[DFT (PBEsol)] MgCdZnTe3 (P3m1), under biaxial strain of +1% in the (0001) plane: calculated bandgap energy = 0.87 eV
[DFT-LDA] CdI2-type PtO2, (0001)-plane biaxial strain: +3.6%, cell clamped out of plane: calculated bandgap energy = 0.96 eV [experimental value: PtO2 (P-3m1): band gap 1.3 eV (film, optical)]
[HSE06@PBE] SnSiO4 (Cmmm), using the SnGeO4 cell parameters: calculated bandgap energy = 2.65 eV
[vdW-DF-cx] WMoN2 (C2/m), under uniaxial strain of +2.4% in the [010] direction, other dimensions fixed: calculated bandgap energy = 0.00 eV